Calculations on MoF3 in R-3c with r2SCAN (remark: not the ground state; without LO-TO splitting) yield an ω_max(Γ) of 590 1/cm.
Calculations on Fr2Tl2I3Br in Pm, No. 6 with PBEsol (remark: without LO-TO splitting) yield an ω_max(Γ) of 73 1/cm.
Calculations on NiAgIn4 in P4/mmm (at 3 GPa) with r2SCAN (remark: without LO-TO splitting) yield an ω_max(Γ) of 202 1/cm.
With PBEsol, we obtain for MoZnAl2 in I-4m2, No. 119 (remark: without LO-TO splitting) an ω_max(Γ) of 363 1/cm.
Calculations on TiNi2 in Cmcm, No. 63 (+1% uniaxial strain parallel to [010]) with HSE06 (remark: without LO-TO splitting) yield an ω_max(Γ) of 296 1/cm.
Calculations on SrCO3 in R3m (+2% uniaxial strain along [1-100], other dimensions held) with PBEsol (remark: without LO-TO splitting) yield an ω_max(Γ) of 1422 1/cm. Experiment gives unstrained SrCO3 (Pnma) a highest zone-centre phonon of 1546 cm⁻¹ (298 K, Raman spectroscopy).
With r2SCAN, we obtain for half-Heusler CuMgBi (remark: without LO-TO splitting) an ω_max(Γ) of 190 1/cm.
Calculations on CaO in P63/mmc with LDA (remark: without LO-TO splitting) yield an ω_max(Γ) of 400 1/cm. In experiments on CaO (Fm-3m), the highest zone-centre phonon is 295 cm⁻¹ (infrared dielectric response).